First-principles data

formula  space group  system  observed  method  remark  result
CuPt-ordered InGaP2  R3m  at 1 GPa  Ga0.5In0.5P (CuPt-ordered, R3m) at ambient pressure: band gap 1.85 eV (298 K, ordered alloy, smallest gap observed)  DFT (LDA)  -  calculated lowest direct bandgap 0.656 eV
SrGeO3  R32  at 15 GPa  -  MACE-MPA-0 (machine-learned potential)  without LO-TO splitting  ω_max(Γ) 785 cm^-1
LaOI  P4/nmm  -  -  MACE-MPA-0+D3(BJ) (machine-learned potential)  -  ΔHf -3.13 eV atom⁻¹
CsKMnF6  F-43m  -  -  MACE-MPA-0 (machine-learned potential)  without LO-TO splitting  ω_max(Γ) 554 cm^-1
AgCrS2  R3m  -  -  DFT-PBE  without LO-TO splitting  ω_max(Γ) 367 cm^-1
rutile-type MgF2  -  -  highest zone-centre phonon 511.2 cm⁻¹ (rutile, single crystal, 300 K, Raman spectroscopy)  DFT-PBE  without LO-TO splitting  ω_max(Γ) 493 cm^-1
GaSe  -  sheet  -  optB88-vdW  without LO-TO splitting  ω_max(Γ) 300 cm^-1
Ta2CrC2  R-3m  -  -  PET-OMat-S (machine-learned potential)  -  ΔHf -0.32 eV atom⁻¹
CuGaAsF  I2_12_12_1  -  -  PET-MAD-S 1.6 (machine-learned potential)  without LO-TO splitting  ω_max(Γ) 419 cm^-1
Pt2CuAl2  P3m1  -  -  EAM (force field)  -  C11 119.9 GPa; C12 129.9 GPa; C13 85.40 GPa; C33 158.2 GPa; C44 13.87 GPa
FeCoNi2  F-43m  3 GPa  -  DFT-PBE  -  cell volume per atom 11.0 Å^3/atom
Au4Cu2Pd3Sb3  P3m1  -  -  DFT-PBE  -  cell volume per atom 21.1 Å^3/atom